Calculated properties

Formula	Symmetry	System	Method	Remark	Result	experiment
Pd5In3	Pbam	-0.5% biaxial strain in the (010) plane	PBE	-	lattice constant a 5.721 Å; lattice constant b 11.38 Å; lattice constant c 4.223 Å; density 10.59 g/cm³; mean distance to the nearest neighbour 2.768 Å; shortest distance from Pd to its first shell of neighbours 2.721 Å	Pd5In3 (Pbam): a = 5.6, b = 11.02, c = 4.239 Å (diffraction, on the paper's own axes)
ordered Hf<sub>0.25</sub>Zr<sub>0.25</sub>Ti<sub>0.5</sub>Se<sub>2</sub>	C222	under biaxial strain of -1.5% in the (010) plane	GFN1-xTB (tight binding)	-	volume 24.2 Å³/atom	-
Cd<sub>5</sub>Zn<sub>2</sub>S<sub>7</sub>	R3m	-	PBEsol	-	volume 23.2 Å³/atom	-
Ti<sub>3</sub>GaO<sub>6</sub>	R3	-	PBEsol	-	lattice constant a 5.055 Å; lattice constant c 13.79 Å; density 5.049 g/cm³; mean distance to the nearest neighbour 1.959 Å	-
Ag2Se	Pn-3m	-	WC	-	calculated band gap 1.39 eV	Ag2Se (P212121): band gap 0.08 eV (293 K)
ScAlSb<sub>2</sub>	P3m1	-	PET-OMat-S (machine-learned potential)	without LO-TO splitting	highest zone-center phonon 287 cm-1	-
FePb<sub>2</sub>TaSe<sub>6</sub>	Fm-3m	-	r2SCAN	doubtful: it includes the strain energy of another functional's geometry	formation energy -0.31 eV/atom	-
ordered AlP<sub>0.5</sub>As<sub>0.5</sub>	P3m1	-	PBEsol	-	static dielectric constant 11.1	-
TiBiCo2O6	R3	-	PET-OMat-S (machine-learned potential)	without LO-TO splitting	highest zone-center phonon 616 cm-1	-
HfO<sub>2</sub>	Pbcn	at a pressure of 6 GPa	r2SCAN	-	volume 11.8 Å³/atom	HfO2 (P21/c) at ambient pressure: volume 11.53 Å³/atom (diffraction)
Al<sub>6</sub>N<sub>5</sub>P	Cm	-	MACE-MPA-0 (machine-learned potential)	without LO-TO splitting	highest zone-center phonon 746 cm-1	-
Ti<sub>4</sub>CAs	I-4m2	-	PBEsol	-	density 4.763 g/cm³; mean distance to the nearest neighbour 2.166 Å; lattice constant a 4.606 Å; lattice constant c 9.149 Å; mean distance from the As site to its 6 nearest neighbours 2.349 Å	-
Ta<sub>3</sub>AlC	Pm-3m	-	PBEsol	-	lowest optical phonon at the zone centre (negative if imaginary) 132.7 cm⁻¹	-
ordered Ga<sub>1.5</sub>Al<sub>0.5</sub>O<sub>3</sub>	Cm	under biaxial strain of -0.5% in the (001) plane	PBEsol	-	lattice constant a 12.09 Å; lattice constant b 2.991 Å; lattice constant c 5.792 Å; density 5.426 g/cm³; mean distance to the nearest neighbour 1.854 Å; shortest distance from Ga to its first shell of neighbours 1.833 Å	-
Ag<sub>3</sub>NbS<sub>4</sub>	P-43m	-	r2SCAN	-	calculated band gap 1.87 eV	-
Lu2Si2O7	C2/m	-1.2% uniaxial strain along [100]	PBEsol	-	longest distance from O to its first shell of neighbours 1.643 Å; mean transverse strain 0.431 %	-
W<sub>3</sub>Ge<sub>2</sub>Si<sub>4</sub>	Fmm2	-	revPBE	doubtful	density of states within about 0.2 eV of the Fermi level 0.116 states/eV per atom	-
ordered BaZr<sub>0.5</sub>Ti<sub>0.5</sub>O<sub>3</sub>	P4mm	under biaxial strain of +1.5% in the (001) plane	PBEsol	-	energy relative to the unstrained cell 5.931 meV/atom; mean in-plane stress, positive in tension 4.765 GPa	-
Sn<sub>6</sub>S<sub>5</sub>Se	P-3m1	-	HSE06@PBE	-	calculated band gap 0.16 eV	-
ordered Cs<sub>2</sub>Hf<sub>0.5</sub>Ti<sub>0.5</sub>Cl<sub>6</sub>	R-3m	at a pressure of 4 GPa	PBEsol	-	change in volume -16.64 %	-
TiNi	Pm-3m	on the lattice of TiPt	r2SCAN	-	density of states within about 0.2 eV of the Fermi level 1.632 states/eV per atom; mean Fermi velocity 2.445 10⁵ m/s; spin polarisation near the Fermi level 33.47 %; largest spin moment on one atom 0.536 μB	-
Cr<sub>2</sub>Ni<sub>3</sub>Zn	P4/mmm	-	vdW-DF2	-	density of states within about 0.4 eV of the Fermi level 0.983 states/eV per atom; spin polarisation near the Fermi level 4.31 %	-
Ge<sub>2</sub>Pb<sub>3</sub>C<sub>3</sub>Sn<sub>2</sub>	P3m1	-	rev-vdW-DF2	-	density of states within about 0.2 eV of the Fermi level 0.230 states/eV per atom	-
GaB<sub>3</sub>N<sub>3</sub>P	Pmm2	-	PBE+D3(BJ)	-	lowest optical phonon at the zone centre (negative if imaginary) -74.78 cm⁻¹	-